compound	space group	system	theory	remark	result	experiment
cubic ZrBaO₃	Pm3̄m, no. 221	-1.5% biaxial strain parallel to (001)	RPBE	-	cell volume per atom 15.1 Å3/atom	unstrained ZrBaO3 (Pm-3m): volume 14.73 Å³/atom (diffraction)
BN	P6̄m2, no. 187	-	vdW-DF-C09	-	cell volume per atom 8.5 Å3/atom	BN (F-43m): volume 5.91 Å³/atom (diffraction)
PbSnGe₂	R3m, no. 160	+0.5% [0001] uniaxial strain	DFT-PBEsol	-	electronic density of states near the Fermi level (within about 0.2 eV) 0.136 states/eV per atom	-
GeSSe	-	two-dimensional crystal, lattice fixed to that of SnSSe	BLYP	doubtful	electron affinity (EA) 5.56 eV	-
AlGa₂As₂Sb	P3m1, no. 156	-	DFT-PBEsol	-	cell length a 4.120 Å; c-axis length 10.09 Å; density 4.907 g/cm³; average nearest-neighbour interatomic distance 2.486 Å	-
MgGeN₂	R3̄m, no. 166	+1.6% [0001] uniaxial strain	DFT-PBE	-	cell volume per atom 9.8 Å3/atom	-
Cd₄Se₃S	Pm3̄m, no. 221	+2% biaxial strain parallel to (001)	RPBE	-	strain-induced change in total energy 5.238 meV/atom; half-trace of the in-plane stress tensor (compression negative) 1.678 GPa	-
zinc-blende BiGa	F4̄3m, no. 216	pressure: 1 GPa	DFT (LDA)	-	electronic density of states near the Fermi level (within about 0.2 eV) 0.130 states/eV per atom	-